Calculated properties

Crystal	Space group	observed	Functional	Remark	Volume [Å³ per atom]
CoNiI$_4$	C2/m	-	rev-vdW-DF2	-	27.7
Ga$_3$PAsSb	P3m1	-	LDA	-	23.1
TaNbCN	P3m1	-	PBE	-	11.2
PtPd3Ni2Si3	Amm2	-	PBE	-	13.5
CsCrAs2Te7	C2	-	MACE-MPA-0 (machine-learned potential)	-	40.7
Pt$_3$PdBiSb$_7$	R3	-	MACE-MPA-0 (machine-learned potential)	-	23.9
Cd$_3$HgZnTe$_5$	P1	-	PBEsol	-	32.9
Sb$_2$Se$_2$Te	R3m	volume = 28.79 Å³/atom (diffraction)	PET-MAD-S 1.6+D3(BJ) (machine-learned potential)	-	28.9
B1 PbTe	-	volume = 33.61 Å³/atom (298 K, diffraction)	revTPSS	-	34.1
InGa$_2$ScO$_6$	Cm	-	MACE-MPA-0 (machine-learned potential)	doubtful: it relaxed to a cell whose proportions differ from the given one's by over 8%	12.4
TiO$_2$	P3$_2$21	TiO2 (P42/mnm): volume = 10.41 Å³/atom (diffraction)	PBEsol	-	19.7
Cs2HF	R-3m	-	PET-MAD-S 1.6 (machine-learned potential)	-	29.3
GeSiN$_2$O	Cm	-	MACE-MPA-0+D3(BJ) (machine-learned potential)	-	12.8
Cd$_2$BrCl$_3$	Fmm2	-	SevenNet-l3i5+D3(BJ) (machine-learned potential)	-	29.8
ScInN$_2$	Pmmn	-	PBEsol	-	11.9
TiNbCo$_6$	P4/mmm	-	SevenNet-0 (machine-learned potential)	-	11.9
GeSi$_2$N$_4$	I$\bar{4}$2d	-	PBE	-	10.5
body-centered cubic Mo	-	volume = 15.57 Å³/atom (diffraction)	PBE	-	15.8
zinc-blende CdSe	F$\bar{4}$3m	CdSe (P63mc): volume = 28.05 Å³/atom (diffraction)	revPBE+D3(BJ)	-	28.4
PdCo$_2$	P$\bar{3}$m1	-	MACE-MPA-0 (machine-learned potential)	-	12.7
InCu$_3$O$_2$	R$\bar{3}$m	-	PBEsol	-	15.4
Al$_3$GaO$_6$	Cm	-	SevenNet-0 (machine-learned potential)	-	10.0
tetrataenite (FeNi)	-	volume = 11.49 Å³/atom (diffraction)	PBEsol	-	10.8
Sc$_2$Pt$_3$Si$_2$	Pbam	volume = 15.87 Å³/atom (298 K, diffraction)	r2SCAN	-	16.0
Ti$_2$GeSi$_3$	C2	-	PET-MAD-S 1.6 (machine-learned potential)	-	14.3
Ag$_5$PS$_4$	Cmc2$_1$	-	SevenNet-0 (machine-learned potential)	-	22.7
MnFeSb	P$\bar{6}$2m	-	r2SCAN	-	16.3
Heusler Ni$_2$MnSn	Fm$\bar{3}$m	volume = 13.91 Å³/atom (diffraction)	CHGNet 0.3.0 (machine-learned potential)	-	13.7
TaNbN$_2$	P$\bar{6}$m2	-	PBEsol	-	10.4
w-BN	P6$_3$mc	BN (F-43m): volume = 5.91 Å³/atom (diffraction)	PET-MAD-S 1.6 (machine-learned potential)	-	5.9
Al$_2$NP	P3m1	-	PET-OMAD-S (machine-learned potential)	-	15.0
K3TlCl4	Pm-3m	-	PBE	-	33.1